Simulation summary

Task: estimate the an optimally tuned hybrid (PBE-based) result for beta-Cu2HgI4 (I-42m).
Answer: tuned percentage of short-range HF exchange 29.3 % and Wannier function spread (tuning orbital) 0.60 Å²

Task: estimate the DFT-r2SCAN result for Ni5PtAl4 (R-3m) (no spin).
Answer: volume per atom 12.0 Å³ per atom

Q: What does DFT-PBE give for Zr8Fe3Sb (P422)?
A: The maximum atomic magnetic moment μ_max is 2.01 Bohr magnetons, the μ_0M_s is 0.00 T, the absolute spin polarisation at the Fermi level is 0.0 % and the E(lowest non-FM order) − E(FM) is -15 meV per magnetic atom.

Task: estimate the r2SCAN+rVV10 result for KH2SCl (Pmma).
Answer: ρ_calc 1.60 g/cm3, energy relative to competing phases 39 meV atom⁻¹ and E_coh per atom 2.98 eV atom⁻¹

Task: estimate the DFT-PBE result for LiBeAs (P4/nmm).
Answer: volume per atom 14.5 Å³ per atom
In experiments on it, the volume is 14.57 Å³/atom (diffraction).

Q: What does DFT-r2SCAN give for Sc4(SO4)5(S2O3) (P1)?
A: The volume per atom is 15.0 Å³ per atom.

Task: estimate the DFT-PBE result for CrMnPt2 (I4/mmm).
Answer: magnetic moment per atom 0.00 μ_B/atom

Task: estimate the DFT-HSE06 result for NaAl(PO4)F (C2/c).
Answer: computed bandgap energy 7.78 eV

Task: estimate the DFT-PBEsol result for Rb2Pb2S3 (I213).
Answer: computed minimum direct band gap 1.53 eV

Task: estimate the rev-vdW-DF2 result for La2GeI2 (R-3m).
Answer: ρ_calc 5.41 g/cm3 and energy relative to competing phases -10 meV atom⁻¹

Q: What does r2SCAN linear response, Monte Carlo give for CuFeSe2 (I-42d) (transition: Néel)?
A: The T_N (linear response) is 617 K.

Task: estimate the an optimally tuned hybrid (PBE-based) result for LiLa2NbO6 (R-3).
Answer: tuned percentage of short-range HF exchange 22.6 % and Wannier function spread (tuning orbital) 1.49 Å²

Q: What does DFT-HSE06 give for MgBe2H6 (C222)?
A: The computed bandgap energy is 4.72 eV.

Q: What does DFT-PBE give for CsCuCl2 (P-6m2)?
A: The heat of formation is -1.25 eV atom⁻¹.

Task: estimate the DFT-PBE result for Ce2OsIr3Si4 (P-4m2).
Answer: ρ_calc 11.22 g/cm3, E_coh per atom 6.70 eV atom⁻¹ and N(EF) 0.80 per eV per atom

Task: estimate the DFT-r2SCAN result for YFe4Al4Si4 (I4/mmm).
Answer: maximum atomic magnetic moment μ_max 1.85 Bohr magnetons, μ_0M_s 0.00 T, absolute spin polarisation at the Fermi level 0.0 % and E(lowest non-FM order) − E(FM) -59.8 meV per magnetic atom

Q: What does r2SCAN+U give for ThVO3 (Pnma)?
A: The magnetic moment per atom is 0.00 μ_B/atom.

Q: What does DFT-HSE06 give for Tl2S (P31m)?
A: The computed bandgap energy is 1.35 eV.
Experimentally, Tl2S (R-3) has a band gap of 1.0 eV (approximate).

Q: What does PBE force theorem give for MnTa3S6 (P6322) (transition: Curie)?
A: The Weiss constant θ from force-theorem Jij is 15 K.

Q: What does r2SCAN+U give for Ni4CoO8 (C2/m)?
A: The ρ_calc is 5.23 g/cm3 and the energy relative to competing phases is 65 meV atom⁻¹.

Task: estimate the DFT-HSE06 result for CsLiPt (P63/mmc).
Answer: computed minimum direct band gap 1.23 eV

Task: estimate the DFT-PBEsol result for Li4SnS4 (C2/c).
Answer: magnetic moment per atom 0.00 μ_B/atom

Q: What does DFT-r2SCAN give for Mn2AuGe (P4/mmm)?
A: The volume per atom is 15.9 Å³ per atom.

Q: What does r2SCAN+U fit to orders, Monte Carlo give for RbTlFe2O4 (R-3) (transition: Néel)?
A: The antiferromagnetic ordering temperature T_N by total-energy mapping is 786 K.

Task: estimate the DFT-r2SCAN result for YIr2BeB2 (Cmmm).
Answer: magnetic moment per atom 0.00 μ_B/atom

Task: estimate the DFT-PBE result for ScRh2Sn (Fm-3m).
Answer: magnetic moment per atom 0.00 μ_B/atom

Q: What does optB86b-vdW give for AgAuI4 (P21/c)?
A: The ρ_calc is 6.79 g/cm3 and the N(EF) is 0.086 per eV per atom.

Task: estimate the PBE+U fit to orders, mean field result for Mn2F5 (C2/m) (transition: Néel).
Answer: Néel temperature in the mean-field approximation from a fit to the energies of magnetic configurations 301 K

Task: estimate the DFT-r2SCAN result for Na6CdCl8 (Fm-3m).
Answer: heat of formation -1.96 eV atom⁻¹

Q: What does r2SCAN+U give for NaCo2O4 (C2/m)?
A: The ρ_calc is 4.52 g/cm3 and the energy relative to competing phases is 9 meV atom⁻¹.

Task: estimate the DFT-r2SCAN result for ScMgHg2 (Fm-3m).
Answer: ρ_calc 9.51 g/cm3, energy relative to competing phases -77 meV atom⁻¹, E_coh per atom 2.10 eV atom⁻¹ and N(EF) 0.32 per eV per atom

Q: What does HSE06+D3 give for CNCl (Pmmn)?
A: The volume per atom is 20.5 Å³ per atom.
When it is measured, the volume is 21.63 Å³/atom (diffraction).